First-principles data

With r2SCAN meta-GGA, we obtain for Cu4Mg2SiGeS6Se2 (Cm) (at 10 GPa) an atomic volume of 17.7 Å³ per atom.
Calculations on C10H4N2S2 (P-1) (at 4 GPa) with DFT-LDA yield an atomic volume of 9.7 Å³ per atom. Experiment gives C10H4N2S2 (P-1) at ambient pressure a volume of 12.78 Å³/atom (173 K, diffraction).
Calculations on WCoPt6 (Fmmm) with r2SCAN meta-GGA (remark: doubtful) yield an atomic volume of 14.9 Å³ per atom.
Calculations on Sn2GeSi (R3m) with GFN1-xTB (tight binding) yield an atomic volume of 28.1 Å³ per atom.
With SevenNet-0 (machine-learned potential), we obtain for L21 Ru2MnSb an atomic volume of 15.3 Å³ per atom.
With r2SCAN+D3(BJ), we obtain for InIr4Ca2Ge3 (P-4m2) (-3.6% axial strain in the [001] direction) an atomic volume of 18.3 Å³ per atom.
With DFT-LDA, we obtain for SrGe2I6 (C2/m) (+2% (001) biaxial strain) an atomic volume of 37.0 Å³ per atom.
Calculations on MgAuPd2 (P42/mmc) with EAM (force field) yield an atomic volume of 17.0 Å³ per atom.